Simulation summary

Experiment gives MgO (Fm-3m) a band gap of 7.7 eV (approximate). Calculations on MgO with PW91 yield a calculated minimum direct band gap of 4.511 eV.
With GGA-PBEsol, we obtain for TiNiSi<sub>4</sub> (R-3m) a lattice constant a of 3.641 Å and a cell length c of 22.65 Å.
With GGA-PBEsol, we obtain for the neutral Cu interstitial in vacancy-ordered double perovskite Rb<sub>2</sub>PtI<sub>6</sub> (36-atom cell, from the pure elements) (remark: doubtful) an E<sub>form</sub> of 0.66 eV.
With r²SCAN, we obtain for Mg<sub>3</sub>ZnO<sub>4</sub> (Pm-3m) a volume per atom of 9.4 A^3/atom.
With PET-MAD-S 1.6+D3(BJ) (machine-learned potential), we obtain for BiSbSeTe<sub>2</sub> (R3m) a compression modulus of 32 GPa.
With GGA-PBEsol, we obtain for the (010) surface of Sn2STe (Cm) (6.4 Å film) (remark: doubtful: the gap is so narrow that the bands may be crossed or inverted) a calculated minimum direct band gap of 0.269 eV.
With r²SCAN, we obtain for the (001) surface plane of pyrite-type CuS<sub>2</sub> (5.7 Å film) an electron work function of 5.44 eV.
With GGA-PBEsol, we obtain for a (110) film of PtAl2 (about 8 Å thick) an electron work function of 4.53 eV.
With GGA-PBEsol, we obtain for HfWO<sub>4</sub> (Pc) a calculated band-gap energy of 0.00 eV.
With TPSS, we obtain for TaNbN<sub>2</sub> (P-6m2) a near-Fermi-level density of states (DOS, window half-width ≈ 0.4 eV) of 0.193 states/eV per atom.
Calculations on La<sub>2</sub>YScO<sub>6</sub> (Amm2) with GGA-PBEsol yield a lattice constant a of 3.752 Å, a lattice parameter b of 9.263 Å and a cell length c of 8.475 Å.
With r²SCAN, we obtain for V substituting for W in 2H-WSe2 (P63/mmc) (under -0.5% of biaxial strain in the (0001) plane, 25% V) a net μ<sub>spin</sub> per cell of 0.968 Bohr magnetons and a maximum atom-resolved spin moment of 1.070 Bohr magnetons.
With PET-OMat-S (machine-learned potential), we obtain for the (001) surface plane of YbSi (Cmcm) (11.5 Å film) a surface energy per unit area of 1.25 J/m2.
With GGA-PBE, we obtain for the (11-20) surface plane of Cd<sub>2</sub>SSe (P3m1) (8.6 Å film) a calculated band-gap energy of 1.68 eV.
With PBE+D3(BJ), we obtain for MoW3O8 (P-6m2) an average electron effective mass of 0.65 m₀.
As measured, AlN (F-43m) has a smallest direct gap of 5.93 eV (film, spectroscopic ellipsometry). Calculations on the (10-10) surface plane of layered hexagonal AlN (17.2 Å film) with MS2 yield a calculated minimum direct band gap of 2.119 eV.
Calculations on the neutral Cu interstitial in In<sub>2</sub>GaAlO<sub>6</sub> (P-6m2) (30-atom cell) with GGA-PBEsol yield a calculated largest energy gap near the Fermi level of 0.968 eV and a calculated energy gap between occupied and unoccupied states of 0.000 eV.
With rVV10, we obtain for NbWSSe3 (P3m1) a near-Fermi-level density of states (DOS, window half-width ≈ 0.4 eV) of 0.395 states/eV per atom.
Calculations on a thin (100)-oriented layer of VO<sub>2</sub> (about 9 Å thick, with S for the outermost O) with GGA-PBE yield a near-Fermi-level density of states (DOS, window half-width ≈ 0.2 eV) of 0.380 states/eV per atom, a spin polarisation near the Fermi level of 85.82 % and a maximum atom-resolved spin moment of 1.386 Bohr magnetons.
With PBE+D3(BJ), we obtain for a two-dimensional structure of SnTaVS<sub>6</sub> (P312) (2 layers) (remark: doubtful: the cells may differ in a second way, such as a distortion that only some of them made, so their differences needn't come from the stated change) an electron work function of 5.50 eV.
As measured, bulk InGaS3 (P61) has a band gap of 2.73 eV (imaging spectroscopic ellipsometry). Calculations on the (11-20) surface plane of InGaS<sub>3</sub> (R3c) (9.5 Å film) with GGA-PBEsol yield a calculated band-gap energy of 1.09 eV.
Experimentally, ZnSnAs2 (I-42d) has a formation enthalpy of -58.6 kJ/mol. With GGA-PBE, we obtain for ZnSnAs<sub>2</sub> (P3m1) an enthalpy of formation of -0.14 eV/atom.
With GGA-PBEsol, we obtain for GeBi<sub>2</sub>Se<sub>2</sub>Te<sub>2</sub> (R-3m) an enthalpy of formation of -0.08 eV/atom.
With MACE-MPA-0 (machine-learned potential), we obtain for Cd3Ga2GeO8 (Cm) a volume per atom of 12.6 A^3/atom.